DFT results

With PBE0, we obtain for Ca3La2Ag3GaF18 (space group P1) (no spin) an average volume per atom of 13.8 Å³/atom.
Calculations on Cs2Te3 (space group Cmc21) with r2SCAN+rVV10 yield an average volume per atom of 44.6 Å³/atom.
Calculations on orthorhombic GeSe (space group Cmcm, #63) with optB86b-vdW yield an average volume per atom of 22.8 Å³/atom. Experiment gives GeSe (Pnma) a volume of 22.91 Å³/atom (diffraction).
Calculations on Cu2SnS3 (space group Cc) with r2SCAN+rVV10 yield an average volume per atom of 19.7 Å³/atom. In experiments on it, the volume is 20.11 Å³/atom (diffraction).
Calculations on K2ZnTe2 (space group Ibam) with hybrid DFT (HSE06) yield an average volume per atom of 36.2 Å³/atom.
Calculations on monoclinic Ba₂S₂Se₂Si (space group P2₁/m, #11) with r2SCAN+rVV10 yield an average volume per atom of 28.3 Å³/atom.
Calculations on hexagonal Pd₃Zr₇ (space group P6₃mc, #186) with DFT (r2SCAN) yield an average volume per atom of 21.3 Å³/atom.
Calculations on rhombohedral CN₃Zr₄ (space group R3̄m, #166) with DFT (PBEsol) yield an average volume per atom of 12.0 Å³/atom.
Calculations on hexagonal PdPrZn (space group P6̄2m, #189) with DFT (r2SCAN) yield an average volume per atom of 21.2 Å³/atom.
Calculations on Ga9Sb8N (space group P1) with DFT (r2SCAN) yield an average volume per atom of 26.6 Å³/atom.
With DFT (r2SCAN), we obtain for monoclinic O₄PbZr (space group P2₁, #4) an average volume per atom of 12.7 Å³/atom.
With DFT (r2SCAN), we obtain for monoclinic Mg₂As₂O₇·2H₂O (space group P2₁/c, #14) an average volume per atom of 10.3 Å³/atom. When it is measured, the volume is 10.29 Å³/atom (296 K, diffraction).
With DFT (r2SCAN), we obtain for cubic AsCu₃S₄ (space group P4̄3m, #215) an average volume per atom of 18.2 Å³/atom. In experiments on AsCu3S4 (Pmn21), the volume is 18.46 Å³/atom (diffraction).
Calculations on tetragonal Mg₂₃ReTe₃₂Zn₈ (space group P4̄2m, #111) with r2SCAN+rVV10 yield an average volume per atom of 32.0 Å³/atom.
Calculations on monoclinic Be₇Cd₂₄MgO₃₂ (space group Cm, #8) with hybrid DFT (HSE06) yield an average volume per atom of 13.4 Å³/atom.
With DFT (LDA), we obtain for rhombohedral AlN₁₂Ta₁₁ (space group R32, #155) an average volume per atom of 10.3 Å³/atom.
With DFT (r2SCAN), we obtain for monoclinic GaTe₂Y₃ (space group C2/m, #12) an average volume per atom of 28.6 Å³/atom.
Calculations on rhombohedral F₆SiZn (space group R3̄, #148) with DFT (r2SCAN) yield an average volume per atom of 11.0 Å³/atom.
Calculations on Zn2GeSiN4 (space group P21) with r2SCAN+rVV10 yield an average volume per atom of 10.7 Å³/atom.
With r2SCAN+rVV10, we obtain for tetragonal Ga₇GeSr₂ (space group P4̄m2, #115) an average volume per atom of 20.9 Å³/atom.
Calculations on orthorhombic C₂CoEr (space group Amm2, #38) with DFT (r2SCAN) yield an average volume per atom of 11.6 Å³/atom.
Calculations on Ba2UO2(PO4)2 (space group C2/m) with DFT (r2SCAN) yield an average volume per atom of 15.7 Å³/atom. As measured, Ba2UO2(PO4)2 (C2/m) has a volume of 15.35 Å³/atom (293 K, diffraction).
With r2SCAN+U+rVV10, we obtain for SrMn2F6 (space group P-31m) an average volume per atom of 15.1 Å³/atom.
Calculations on monoclinic Dy₂PtSn (space group P2₁/m, #11) with r2SCAN+rVV10 yield an average volume per atom of 24.5 Å³/atom.
Calculations on monoclinic Al₇Pd₄Y₃ (space group C2/m, #12) (spin-unpolarized) with r2SCAN+rVV10 yield an average volume per atom of 18.2 Å³/atom.
With DFT (r2SCAN), we obtain for defect chalcopyrite Ga₂S₄Zn an average volume per atom of 20.9 Å³/atom.
Calculations on cubic GeSiV₆ (space group Pm3̄, #200) with DFT (PBEsol) yield an average volume per atom of 12.8 Å³/atom.
Calculations on FeAl (space group P4/mmm) with DFT (r2SCAN) yield an average volume per atom of 12.6 Å³/atom. In experiments on FeAl (Pm-3m), the volume is 12.32 Å³/atom (diffraction).
Calculations on Fe3Sn2 (space group R-3m) with DFT (PBEsol) yield an average volume per atom of 15.4 Å³/atom.
Calculations on triclinic Cu₂SeSnTe₃Zn (space group P1, #1) with DFT (r2SCAN) yield an average volume per atom of 27.2 Å³/atom.
Calculations on HoTaO4 (space group C2/c) with DFT (r2SCAN) yield an average volume per atom of 12.1 Å³/atom.
Calculations on orthorhombic GaSeTb₂ (space group Cmcm, #63) with DFT (r2SCAN) yield an average volume per atom of 24.0 Å³/atom.